Computed values

Calculations on wurtzite ZnS (started as wurtzite) with PBEsol yield an energy difference ΔE with respect to the R3m phase of 1.49 meV per atom. Calculations on TaV7N8 (Fmm2) with LDA yield a D(E) averaged from about 0.4 eV below to about 0.4 eV above E_F of 0.187 states/eV per atom. With PET-MAD-S 1.6 (machine-learned potential), we obtain for Ga2AlN3 (Cc) (-1% biaxial strain in the (001) plane) a strain-induced change in total energy of 3.298 meV per atom and an average in-plane stress (tensile positive) of -4.880 GPa. Calculations on TiSiO4 (F-43m) (at 1.5 GPa) with CHGNet 0.3.0 (machine-learned potential) yield a volume per atom of 20.6 Å³/atom. Calculations on W2VTa (Pmmm) with optB88-vdW yield a ΔH_f of -0.06 eV/atom. Calculations on HgK4As2 (R-3m) with r2SCAN yield a lowest zone-center optical phonon frequency (negative if imaginary) of 36.35 cm^-1. With LDA, we obtain for ordered Mg0.25Zn0.75O (P3m1) (-1.6% uniaxial strain along [1-100]) a cell parameter a of 3.181 angstrom, a unit-cell parameter c of 10.29 angstrom, a volumetric mass density of 5.177 g/cm^3, a mean distance to the closest neighbouring atom of 1.947 angstrom, a distance from oxygen to the closest atom in its first coordination shell of 1.936 angstrom and a longest O bond length in the first coordination shell of 1.961 angstrom. Calculations on CrNb3N4 (Imm2) (at 3 GPa) with r2SCAN yield a DOS at the Fermi level of 0.344 states/eV per atom. With HSE06@PBE, we obtain for Ga3AlN4 (Cm) (+1.5% uniaxial strain along [001]) a calculated smallest direct gap of 3.640 eV. As measured, Ga3AlN4 (alloy, P63mc) has a band gap of 3.95 eV (film, 106 nm, 300 K, spectroscopic ellipsometry). Calculations on Nb3BaO6 (R3m) with PBE yield a D(E) averaged from about 0.2 eV below to about 0.2 eV above E_F of 0.370 states/eV per atom. With PBEsol, we obtain for monoclinic NiP2 (-1.6% biaxial strain in the (100) plane) (remark: without LO-TO splitting) a highest phonon wavenumber at q = 0 (without LO–TO splitting) of 487 cm^-1. With PBE, we obtain for Hf2FeAgO6 (R3) a net spin moment of 0.50 μ_B/atom.